crystal, symmetry, system, measured, functional, mean atomic volume [Å^3/atom]
gallium trichloride, #2, pressure: 8 GPa, GaCl3 (C2/m) at ambient pressure: volume 29.31 Å³/atom (diffraction), rev-vdW-DF2, 19.7
Ge6PbSi5, #21, -, -, GGA-PBEsol, 22.8
Al2B3In3P8, #16, -, -, MS2, 18.4
HfMoSn2S8, C2/m, -, -, r²SCAN, 23.0